Calculated properties

r2SCAN run on intermetallic AuCu₂In (P4/mmm) finished: formation energy = -0.07 eV per atom
LDA run on YCoAl2 (Cmcm) finished: formation energy = -0.60 eV per atom
SG4 run on GaAl₅N₅As (R3) finished: lowest optical phonon at the zone centre (negative if imaginary) = 134.6 cm⁻¹
PBEsol run on calcium palladium ruthenium germanide (CaPdRuGe₂) (I4̄m2) finished: density of states within about 0.2 eV of the Fermi level = 0.352 states/eV per atom, shear modulus (Hill average) = 59.10 GPa, Young's modulus (Hill average) = 150.9 GPa, elastic constant C11 = 188.8 GPa, elastic constant C12 = 85.41 GPa, elastic constant C13 = 73.90 GPa
PBEsol run on lanthanum bismuth aluminum oxide (LaBiAl₂O₆) (R3), biaxially strained by +2% in the (0001) plane finished: lowest optical phonon at the zone centre (negative if imaginary) = 82.75 cm⁻¹, mean electronic relative permittivity = 5.584, long-wavelength refractive index (mean over directions) = 2.363, birefringence (extraordinary less ordinary index) = -0.035
r2SCAN run on thallium cadmium zinc fluoride (Tl₂CdZnF₆) (P4/mmm), biaxially strained by -1.2% in the (001) plane finished: strain normal to the (001) plane = 0.969 %
PET-OMAD-S (machine-learned potential) run on intermetallic WNb₂Al (P4/mmm) finished: elastic constant C44 = 77.99 GPa, Poisson's ratio (Hill average) = 0.319, longitudinal speed of sound in a polycrystal = 5.190 km/s, transverse speed of sound in a polycrystal = 2.674 km/s, elastic Debye temperature = 349.8 K
PBEsol run on Si4GeSn3 (P2), +1.2% uniaxial strain along [001] (remark: without LO-TO splitting) finished: highest zone-center phonon frequency = 413 cm⁻¹
LDA run on GeTe2 (P21/c), at 3 GPa finished: density of states within about 0.4 eV of the Fermi level = 0.296 states/eV per atom
SevenNet-l3i5 (machine-learned potential) run on yttrium copper tin sulfide (YCuSnS₃) (Ama2) finished: bulk modulus = 40 GPa
r2SCAN run on intermetallic Ti₄PtCu (P4/mmm) (remark: without LO-TO splitting) finished: highest zone-center phonon frequency = 315 cm⁻¹
PET-MAD-S 1.6 (machine-learned potential) run on NbSiC₂ (R3m) finished: formation energy = -0.02 eV per atom
HSE06 run on SrAg4Sb2 (R-3m), +1% uniaxial strain along [11-20] finished: volume = 23.9 Å³ per atom [measured: unstrained SrAg4Sb2 (R-3m): volume 23.19 Å³/atom (295 K, diffraction)]
PBEsol run on InGa₂AsSb₂ (I4̄m2) finished: formation energy = -0.12 eV per atom
HSE06 run on magnesium tungsten selenide (MgWSe₄) (P2/c) finished: volume = 23.6 Å³ per atom
r2SCAN+D3(BJ) run on hafnium tin nitride (Hf₂SnN) (R3m) finished: resistivity times mean free path, ρλ (in the basal plane) = 10.16 10⁻¹⁶ Ω m², resistivity times mean free path, ρλ (along c) = 33.64 10⁻¹⁶ Ω m²
SevenNet-0 (machine-learned potential) run on AlIn3O6 (R3) finished: shear modulus (Hill average) = 64.18 GPa, Young's modulus (Hill average) = 169.8 GPa, elastic constant C11 = 278.1 GPa, elastic constant C12 = 141.5 GPa, elastic constant C13 = 103.7 GPa, elastic constant C33 = 212.4 GPa
HSE06 run on intermetallic HfAu₂Al (P6₃/mmc) finished: theoretical band gap = 0.00 eV
HSE12s run on intermetallic NiCu₂Sn₂ (P6̄m2) (remark: without LO-TO splitting) finished: highest zone-center phonon frequency = 232 cm⁻¹
r2SCAN run on Al₃PSb₂ (I4̄m2), biaxially strained by -1% in the (110) plane finished: energy relative to the unstrained cell = 1.698 meV/atom, mean in-plane stress, positive in tension = -1.052 GPa
PET-MAD-S 1.6 (machine-learned potential) run on Cs₂RbK₃At₆ (Cm) finished: formation energy = -1.57 eV per atom
HSE06 run on Sc2In2Al3N7 (R3m) finished: mean electron effective mass = 0.57 electron masses
r2SCAN+rVV10 run on Sn₂GeSi₇ (R3m) (remark: doubtful: it includes the strain energy of another functional's geometry) finished: formation energy = 0.13 eV per atom
MN12-SX run on CsKBe2Br6 (Cm), -1.5% biaxial strain in the (100) plane finished: theoretical smallest direct gap = 4.972 eV